## Ru2PdNiSiGe3 [P1], P1 order with 17% unlike pairs
hybrid DFT (HSE06) results
remark: doubtful: it includes the strain energy of another functional's geometry
energy of formation: -0.49 eV per atom

## BaAlAsPO₈ [No. 156]
DFT (r2SCAN) results
lattice constant a: 5.190 Å
lattice constant c: 7.286 Å
density: 3.890 g/cm³
mean distance to the nearest neighbour: 1.728 Å
shortest distance from As to its first shell of neighbours: 1.662 Å
longest distance from As to its first shell of neighbours: 1.673 Å

## Cr3Sn [Pm-3n]
DFT (LDA) results
calculated band gap: 0.00 eV

## Cu₂SiP₂ [No. 122]
DFT (r2SCAN) results
volume: 15.6 Å³ per atom

## MnNiGa2 [P4/mmm], on the lattice of MnPdGa2
MS-B86bl results
density of states within about 0.2 eV of the Fermi level: 0.508 states/eV per atom
mean Fermi velocity: 3.954 10⁵ m/s
spin polarisation near the Fermi level: 12.32 %
largest spin moment on one atom: 2.905 μB

## VNi₈ [No. 139]
DFT (r2SCAN) results
net moment: 0.32 μB per atom

## LaBiS [No. 129], ε_biax = -2.4% in the (001) plane
DFT-PBEsol results
volume: 26.0 Å³ per atom

## iron monoboride (FeB) [No. 187], under uniaxial strain of +1.5% in the [1-100] direction
DFT (r2SCAN) results
mean transverse strain: -0.357 %

## SrSbS₄ [No. 2]
MACE-MPA-0 (machine-learned potential) results
remark: doubtful: it relaxed to a cell whose proportions differ from the given one's by over 8%
shear modulus (Hill average): 12.04 GPa
Young's modulus (Hill average): 31.07 GPa
Poisson's ratio (Hill average): 0.290
longitudinal speed of sound in a polycrystal: 3.427 km/s
transverse speed of sound in a polycrystal: 1.863 km/s
elastic Debye temperature: 206.4 K

## Cd₂Si₂Sb₃P [No. 5]
HISS results
calculated smallest direct gap: 1.392 eV

## Zr2Pt2S6TeSe [P1]
HSE06+D3(BJ) results
remark: doubtful
mean electron mass: 0.36 electron masses

## C₂₆H₁₈N₄Ni [No. 36], 1.5 GPa
r2SCAN+rVV10 results
volume: 8.4 Å³ per atom
observed: C26H18N4Ni (Cmc21) at ambient pressure: volume 9.38 Å³/atom (150 K, diffraction)

## Sc3Sb2Se [Immm]
DFT (r2SCAN) results
density of states within about 0.2 eV of the Fermi level: 0.369 states/eV per atom
shear modulus (Hill average): 46.26 GPa
Young's modulus (Hill average): 114.9 GPa
Poisson's ratio (Hill average): 0.242
longitudinal speed of sound in a polycrystal: 5.054 km/s
transverse speed of sound in a polycrystal: 2.948 km/s

## TaPtS₂Se₂ [No. 6]
DFT (LDA) results
remark: doubtful: it includes the strain energy of another functional's geometry
energy of formation: -0.64 eV per atom

## CaNiPH [P63mc]
MS0 results
density of states within about 0.2 eV of the Fermi level: 0.726 states/eV per atom

## Co₅AlSi₄ [No. 123]
DFT-PBEsol results
net moment: 0.19 μB per atom